Computed values

The (1 0 2) surface plane of Zn<sub>2</sub>SnSiP<sub>4</sub> (No. 82) was studied in r²SCAN, where its surface energy equals 0.92 J/m². Within r²SCAN, the (11-22) surface of Sr6RhCu5As6 (P-62m) is found to have a surface energy of 0.85 J/m². Within r2SCAN+rVV10, ReCd8Hg2MgS12 (#1) is found to have a bulk modulus of 57 GPa. Within GGA-PBEsol, YbSn (No. 123) is found to have an energy of formation of -0.69 eV per atom. Na7O2(PO4) (Pna21) was studied in r²SCAN, where its shear modulus equals 23 GPa and its Young's modulus equals 59 GPa. Within r²SCAN, LiAg3Ge2O6 (P63/mcm) is found to have a calculated band gap of 1.15 eV. Co<sub>8</sub>Ru<sub>8</sub>InAl<sub>15</sub> (No. 129) was studied in r²SCAN, where its energy of formation equals -0.59 eV per atom. Within r²SCAN, Ta6TiAgS14 (No. 176) is found to have a density of 6.23 g/cm³, an energy above competing phases of 23 meV/atom, a cohesive energy of 5.57 eV/atom and a states at Fermi level of 0.24 per eV per atom. Within r²SCAN, Li2Ba2Mg2Al2GeSiN8 (P1) is found to have a bulk modulus of 113 GPa. TiPt<sub>2</sub>Zn (No. 123) was studied in r²SCAN, where its shear modulus equals 64 GPa and its Young's modulus equals 173 GPa. La5Au2Bi3Sb2 (P-3m1) was studied in r2SCAN+D4, where its volume equals 31.5 Å³ per atom. Within r²SCAN, CsMo<sub>4</sub>N<sub>5</sub> (No. 123) is found to have a volume of 15.0 Å³ per atom. The (1 1 5) surface plane of Pd<sub>5</sub>Au<sub>4</sub>Sn (No. 115) was studied in r²SCAN, where its surface energy equals 1.15 J/m². Within r²SCAN, ScGa<sub>3</sub>O<sub>6</sub> (No. 11) is found to have a calculated band gap of 3.54 eV. dhcp aluminium was studied in r²SCAN, where its density equals 2.80 g/cm³, its energy above competing phases equals 16 meV/atom, its cohesive energy equals 3.58 eV/atom and its states at Fermi level equals 0.35 per eV per atom. Experiment gives Al (Fm-3m) a cohesive energy of 326 kJ/mol (heat of sublimation). Experiment gives Al (cubic, Fm-3m) a density of 2.7 g/cm³ (293 K). Within r2SCAN+rVV10, the (1 0 -2) surface plane of Cs<sub>2</sub>Cu<sub>2</sub>MgI<sub>6</sub> (No. 11) is found to have a surface energy of 0.23 J/m². Within r2SCAN+rVV10, Hg2InGa (I-42d) is found to have a net moment of 0.00 μB per atom. Zr5Ge2Si (I4/mcm) was studied in r²SCAN, where its bulk modulus equals 130 GPa. Within r²SCAN, the (0 1 1) surface plane of dimolybdenum phosphide (No. 11) is found to have a work function of 4.05 eV. Within r²SCAN, Ni<sub>4</sub>Pt<sub>5</sub> (No. 12) is found to have a largest atomic moment of 0.99 μB, a magnetisation of 0.54 T, a size of the spin polarisation at Fermi level of 70 % and a lead of parallel spins over the best other order of 53 meV per magnetic atom. Within DD-r2SCANH with spin-orbit coupling, ordered Hg<sub>0.25</sub>Cd<sub>0.75</sub>Te (No. 215) is found to have a calculated band gap of 1.00 eV. When Hg0.25Cd0.75Te (alloy, F-43m) is measured, the optical gap is 1.03 eV (film, electrodeposited, annealed at 300 C, optical absorption). Within r2SCAN+rVV10, cadmium dichloride (No. 164) is found to have a volume of 24.7 Å³ per atom. In the lab, CdCl2 (R-3m) shows a volume of 24.94 Å³/atom (diffraction). V<sub>5</sub>PtZn<sub>2</sub> (No. 115) was studied in r²SCAN, where its shear modulus equals 85 GPa and its Young's modulus equals 220 GPa. Within r2SCAN+rVV10, Cu6Te3S (R3c) is found to have a bulk modulus of 81 GPa. Hf<sub>2</sub>SbN<sub>2</sub> (No. 70) was studied in r²SCAN, where its shear modulus equals 51 GPa and its Young's modulus equals 133 GPa. FeTi3O8 (Immm) was studied in r2SCAN+U, where its density equals 4.37 g/cm³ and its energy above competing phases equals 72 meV/atom. Within r2SCAN+D4, TbGeSe3 (P21/c) is found to have a volume of 23.1 Å³ per atom. Within r²SCAN, keithconnite (Pd<sub>20</sub>Te<sub>7</sub>) is found to have a density of 10.80 g/cm³, an energy above competing phases of 0 meV/atom, a cohesive energy of 3.91 eV/atom and a states at Fermi level of 0.47 per eV per atom. Within r²SCAN, orthorhombic nickel monogermanide (No. 62) is found to have a density of 8.20 g/cm³, an energy above competing phases of -38 meV/atom, a cohesive energy of 4.52 eV/atom and a states at Fermi level of 0.29 per eV per atom. MnIrTe (F-43m) was studied in r²SCAN, where its largest atomic moment equals 3.97 μB, its magnetisation equals 0.81 T, its size of the spin polarisation at Fermi level equals 81 % and its lead of parallel spins over the best other order equals 20 meV per magnetic atom. Within r²SCAN, the (111) surface of L12 Mn3Ge (Pm-3m) is found to have a surface energy of 1.33 J/m². Within r²SCAN, the (10-10) surface plane of Ca<sub>2</sub>Bi<sub>2</sub>O<sub>7</sub> (No. 152) is found to have an ionization potential of 5.29 eV.